Computed values

PtGe (space group P3m1) | vdW-DF3-opt1 | cell volume per atom 19 Å3/atom; vs observed: PtGe (Pnma): volume 16.08 Å³/atom (diffraction)
Hf$_{2}$TiS$_{6}$ (space group P-3m1) | rVV10 | cell volume per atom 22 Å3/atom
Cs2K2AuCl3 (space group P4/mmm) | PBEsol | cell volume per atom 38 Å3/atom
V$_{2}$B$_{3}$ (space group Cmcm), ε_[100] = +2%, uniaxial | r2SCAN+rVV10 | cell volume per atom 8 Å3/atom; vs observed: unstrained V2B3 (Cmcm): volume 8.41 Å³/atom (diffraction)
Ba2BeN2 (space group I4/mmm) | PBEsol | cell volume per atom 20 Å3/atom
VMo (space group P4/nmm), 2 + 2 superlattice | HISS | cell volume per atom 14 Å3/atom
HfAgGa$_{2}$ (space group P4/mmm) | PBEsol | cell volume per atom 17 Å3/atom
Li$_{4}$BaSb$_{2}$ (space group R-3m) | PBEsol | cell volume per atom 24 Å3/atom
Pb$_{2}$ZnSeTe$_{2}$ (space group I-4m2) | LDA | cell volume per atom 35 Å3/atom
Nb$_{9}$Fe$_{2}$Ru (space group C2/m), (001) plane strained biaxially by +2% | r2SCAN+SOC | cell volume per atom 17 Å3/atom
Sc3Ru2Ga (space group P4/mmm) | OFR2 | cell volume per atom 17 Å3/atom
Ta4Nb3 (space group I4/mmm) | r²SCAN | cell volume per atom 18 Å3/atom